Computed values

Task: estimate the DFT (PBEsol) result for a (110) slab of Fe3Sn intermetallic in Fm-3m (d_slab = 8.4 Å).
Answer: electronic density of states near the Fermi level (within about 0.2 eV) 0.918 states/eV per atom, near-E_F spin polarization -49.25 % and highest spin magnetic moment among all atomic sites 2.580 Bohr magnetons

Task: estimate the DFT (PBE) result for the (010) surface of TiW4 in Fmmm (6.7 Å film).
Answer: work function 4.79 eV

Task: estimate the PET-OMat-S+D3(BJ) (machine-learned potential) result for a neutral vacant S site (Va(S)) (site 7 of 7) in ordered WS1.75Te0.25 in P3m1 (36-atom supercell, referenced to the pure elements).
Answer: formation enthalpy 3.74 eV

Q: What does rigid-ion Morse (force field) give for ZrO2 in P42/nmc (remark: doubtful)?
A: The cell volume per atom is 11.0 Å3/atom.
When it is measured, the volume is 11.13 Å³/atom (diffraction).

Q: What does DFT (PBEsol) give for a (110) slab of manganese cobalt silicide MnCo2Si (roughly 8 Å in thickness, outermost Co sites occupied by Ni)?
A: The electronic density of states near the Fermi level (within about 0.2 eV) is 0.532 states/eV per atom, the near-E_F spin polarization is 21.62 % and the highest spin magnetic moment among all atomic sites is 3.465 Bohr magnetons.

Task: estimate the DFT (r2SCAN) result for a neutral vacant Al site (Va(Al)) (next to 3 As and 1 Sb) in Al3As2Sb in P3m1 (54-atom supercell, referenced to the pure elements) (remark: doubtful).
Answer: formation enthalpy 3.63 eV

Q: What does MACE-MPA-0 (machine-learned potential) give for a (100) slab of gallium aluminum arsenide GaAl2As3 in I-4m2 (d_slab = 8.0 Å)?
A: The E_surf is 0.62 J m⁻².

Q: What does SevenNet-l3i5 (machine-learned potential) give for N at the O position (N(O)) in stishovite (SiO2) (1 out of 16)?
A: The substitution energy is 4.97 eV.

Task: estimate the PET-OMat-S (machine-learned potential) result for the (010) surface of Zr3TiN2 in Amm2 (11.5 Å film).
Answer: E_surf 1.89 J m⁻²

Q: What does MACE-MPA-0 (machine-learned potential) give for chalcopyrite AgAlSe2 in I-42d?
A: The cell volume per atom is 25.4 Å3/atom.
Measurements on AgAlSe2 (I-42d) find a volume of 23.83 Å³/atom (diffraction).

Q: What does DFT (PBE) give for SnPb4MgSe2S4 in Pm?
A: The MgPb4SnS6–MgPb4SnSe6 mixing energy (P2/m endmembers as reference) is 4.945 meV per atom.

Task: estimate the BLYP result for Ti4TaSiGe6 in P2 (remark: doubtful: the cell and its end members may not have kept one structure).
Answer: Ti2SiGe3–Ti2TaGe3 mixing energy (P2/c endmembers as reference) -1.188 meV per atom